ordered Hf$_{0.5}$Zr$_{0.5}$SSe (#12), 2D form, 2 layers by optB88-vdW => harmonic mean of the directional hole effective masses 0.221 m_0
HfPt2Si2 (I4/mmm), (100) surface, 3.9 Å film by DFT (r2SCAN) => γ$_{surf}$ 1.47 J/m²
IrPt2B2 (C2/m) by DFT (r2SCAN) => unit-cell parameter a 12.51 Å, cell parameter along the b axis 3.569 Å, c lattice constant 5.611 Å, theoretical density 16.42 g/cc, average distance from each atom to its closest neighbor 2.085 Å, angle β between the conventional lattice vectors a and c 102.7 °
Al$_4$Au$_5$RhFe$_2$ (#139) by DFT (PBEsol) => V/N 14.9 A^3/atom
Ni$_5$PdPt$_4$ (#123) by hybrid DFT (HSE06) => DOS within ~0.2 eV of E$_F$ 0.361 states/eV per atom, near-E$_F$ spin polarization -42.55 %, maximum local spin moment 1.275 Bohr magnetons
Nb11Mo (Cmmm) by DFT (PBEsol) => lowest zone-center optical phonon frequency (negative if imaginary) 105.9 cm^-1
Rh2Cu5 (C2/c), (100) surface, 11.4 Å film by hybrid DFT (HSE06) => calculated VBM–CBM gap 0.00 eV
Hg3SeTe2 (Imm2), (010) surface, 13.6 Å film by DFT (r2SCAN) => average distance from each atom to its closest neighbor 2.719 Å, slab thickness between the outermost nuclei 11.83 Å, min. internuclear distance 2.615 Å
hcp Co, substitutional rhenium impurity, 1 in 36 by BEEF-vdW (remark: doubtful) => DOS within ~0.4 eV of E$_F$ 0.978 states/eV per atom, near-E$_F$ spin polarization -48.80 %, total spin magnetic moment of the cell 51.77 Bohr magnetons, maximum local spin moment 1.633 Bohr magnetons
ordered Ge$_{1.5}$Si$_{1.5}$C$_2$ (#5), tin-on-silicon substitution (site 3 of 3), 1 in 15 by DFT (LDA) => DOS within ~0.4 eV of E$_F$ 0.132 states/eV per atom
RhLa$_6$Te$_2$ (#157) by DFT (r2SCAN) => unit-cell parameter a 8.862 Å, c lattice constant 4.079 Å
InAuPd$_2$Sc$_4$ (#166) by SCAN+rVV10 => DOS within ~0.2 eV of E$_F$ 0.613 states/eV per atom
ordered W$_{0.75}$Mo$_{0.25}$Se$_{1.25}$Te$_{0.75}$ (#1) by HSE03+SOC => calculated maximum bandgap in the neighbourhood of the Fermi energy 1.099 eV, calculated HOMO-LUMO gap 1.099 eV
OII-HfO$_2$, strontium-on-hafnium substitution, 1 in 16 by RS-DDH => calculated maximum bandgap in the neighbourhood of the Fermi energy 3.168 eV, calculated HOMO-LUMO gap 1.886 eV, total spin magnetic moment of the cell 2 Bohr magnetons, maximum local spin moment 0.534 Bohr magnetons; vs measured: undoped HfO2 (P21/c): band gap 5.9 eV
Rh2Pt (Pnma), neutral Pt vacancy, 24-atom cell, Rh-rich by BEEF-vdW (remark: doubtful: it includes the strain energy of another functional's geometry) => formation energy 1.36 eV
ScZr2In3 (Cmmm), Ta substituting for Sc, 1 in 6 by DFT (r2SCAN) => unit-cell parameter a 4.418 Å, cell parameter along the b axis 13.31 Å, c lattice constant 4.446 Å, average bond length at the dopant site (12 nearest neighbors) 3.092 Å, ΔV/V (per-atom volumes) -0.847 %
ordered GaTe$_{0.625}$Se$_{0.125}$S$_{0.25}$ (#6) by PET-OMAD-S+D3(BJ) (machine-learned potential) => V/N 25.5 A^3/atom
V5MoMn4 (P4/mmm) by DFT (r2SCAN) => V/N 12.2 A^3/atom
Cu$_{13}$Au$_2$ (#2), cadmium-on-gold substitution, 1 in 4 by DFT (PBEsol) => DOS within ~0.4 eV of E$_F$ 0.300 states/eV per atom
Pd3Se2 (R32), (0001) surface, 13.0 Å film by MS1 (remark: doubtful: it includes the strain energy of another functional's geometry) => γ$_{surf}$ 1.03 J/m²
Rh$_2$CsAs$_2$ (#139) by DFT (r2SCAN) => unit-cell parameter a 4.018 Å, c lattice constant 14.90 Å, theoretical density 6.748 g/cc, average distance from each atom to its closest neighbor 2.680 Å, min. internuclear distance 2.426 Å
Pb$_2$CaO$_2$Cl$_2$ (#12), 2D form, 2 layers by rVV10 => IP 6.09 eV
AlZn$_4$Pd$_5$(110) surface (#123), 6.6 Å film by optB88-vdW => DOS within ~0.2 eV of E$_F$ 0.380 states/eV per atom
Sn$_5$GaMg$_4$(101) surface (#123), 9.9 Å film by HISS => electron work function 3.82 eV